{"compound": "Ag8TeF6", "space_group": "R-3, no. 148", "method": "PBEsol", "volume [Å³/atom]": 15.4}
{"compound": "CaZn2AlSi", "space_group": "I-4m2, no. 119", "method": "LDA", "volume [Å³/atom]": 17.3}
{"compound": "ordered AlP0.75As0.25", "space_group": "P-4m2, no. 115", "system": "+2% biaxial strain in the (001) plane", "method": "PBEsol", "volume [Å³/atom]": 21.4}
{"compound": "Rb2NaP", "space_group": "P63/mmc", "system": "-0.75% biaxial strain in the (0001) plane", "method": "LDA", "volume [Å³/atom]": 30.6}
{"compound": "In2TlAl2Sb5", "space_group": "Imm2, no. 44", "system": "at 6 GPa", "method": "LDA", "volume [Å³/atom]": 28.8}
{"compound": "chalcostibite CuSbS2", "space_group": "Pnma, no. 62", "method": "r²SCAN", "volume [Å³/atom]": 21.0, "experiment": "volume = 20.70 Å³/atom (diffraction)"}
{"compound": "TiGe", "space_group": "P2_13, no. 198", "method": "MACE-MPA-0 (machine-learned potential)", "volume [Å³/atom]": 16.0}
{"compound": "TiPt6Pd", "space_group": "P4/mmm, no. 123", "system": "-2% biaxial strain in the (001) plane", "method": "EAM (force field)", "volume [Å³/atom]": 15.1}
{"compound": "Yb2ScInO", "space_group": "P4/mmm, no. 123", "method": "PBEsol", "volume [Å³/atom]": 19.6}
{"compound": "ScSCl", "space_group": "Pmmn, no. 59", "method": "LDA", "volume [Å³/atom]": 21.6}
{"compound": "ordered In0.5Ga0.5S0.5Se0.5", "space_group": "Cm, no. 8", "system": "-0.75% biaxial strain in the (001) plane", "method": "MACE-MPA-0+D3(BJ) (machine-learned potential)", "volume [Å³/atom]": 23.8}
{"compound": "Cu2SiTe2S", "space_group": "Cm", "method": "WC", "volume [Å³/atom]": 22.9}
{"compound": "Ga4NP2As", "space_group": "Pmm2", "method": "PBEsol", "volume [Å³/atom]": 18.2}
{"compound": "Ta2BP", "space_group": "P6_3/mmc, no. 194", "method": "LDA", "volume [Å³/atom]": 13.6}
{"compound": "Ga3Bi3Te4Se2", "space_group": "P-1, no. 2", "method": "Hartree-Fock", "volume [Å³/atom]": 39.7}
{"compound": "ordered In0.75Ga0.25Sb0.25P0.25As0.5", "space_group": "Cm, no. 8", "method": "PBEsol", "volume [Å³/atom]": 27.5}
{"compound": "GaSbO4", "space_group": "P2_1/c, no. 14", "method": "LDA", "volume [Å³/atom]": 10.9}
{"compound": "Ba2BO3Cl", "space_group": "P-3m1, no. 164", "method": "HSE06", "volume [Å³/atom]": 20.1}
{"compound": "PdIrGeSi", "space_group": "P4mm", "method": "r²SCAN", "volume [Å³/atom]": 14.9}
{"compound": "Ba2YSbO6", "space_group": "R-3", "method": "GAM", "volume [Å³/atom]": 15.4}
{"compound": "Sn3Se2I2", "space_group": "C2/m", "method": "PET-OMAD-S (machine-learned potential)", "remark": "doubtful: it relaxed to a cell whose proportions differ from the given one's by over 8%", "volume [Å³/atom]": 33.2}
{"compound": "WPt", "space_group": "Amm2, no. 38", "method": "HSE06", "volume [Å³/atom]": 15.2}
{"compound": "TiSe", "space_group": "P6_3/mmc, no. 194", "system": "-1% uniaxial strain along [0001]", "method": "PBEsol+D3(BJ)", "volume [Å³/atom]": 15.7, "experiment": "unstrained TiSe (P63/mmc): volume = 17.06 Å³/atom (diffraction)"}
{"compound": "Mg3HfTi2Ir3Al3", "space_group": "Imm2, no. 44", "method": "mBEEF", "volume [Å³/atom]": 15.2}
{"compound": "Fe2AlSi", "space_group": "P4/mmm, no. 123", "method": "LDA", "volume [Å³/atom]": 10.5}
{"compound": "Zr2PdP3", "space_group": "P-4m2, no. 115", "method": "HSE06", "volume [Å³/atom]": 17.1}
{"compound": "IrPb", "space_group": "Cmcm, no. 63", "method": "r²SCAN", "volume [Å³/atom]": 21.0, "experiment": "IrPb (P63/mmc): volume = 19.21 Å³/atom (diffraction)"}
{"compound": "PtNiSi", "space_group": "F-43m", "method": "MS-PBEl", "volume [Å³/atom]": 13.8}
{"compound": "InGaAlSb3", "space_group": "Cc, no. 9", "method": "r²SCAN", "volume [Å³/atom]": 31.0}
{"compound": "Sc3AlAsS3", "space_group": "Immm, no. 71", "method": "PET-OMAD-S (machine-learned potential)", "volume [Å³/atom]": 17.8}
{"compound": "Mn3Ni2", "space_group": "P4/mmm, no. 123", "method": "PET-OMat-S (machine-learned potential)", "remark": "doubtful: it relaxed to a cell whose proportions differ from the given one's by over 8%", "volume [Å³/atom]": 12.2}
{"compound": "Sn2HfSiO6", "space_group": "R3, no. 146", "system": "-1% biaxial strain in the (0001) plane", "method": "sX-LDA", "volume [Å³/atom]": 14.5}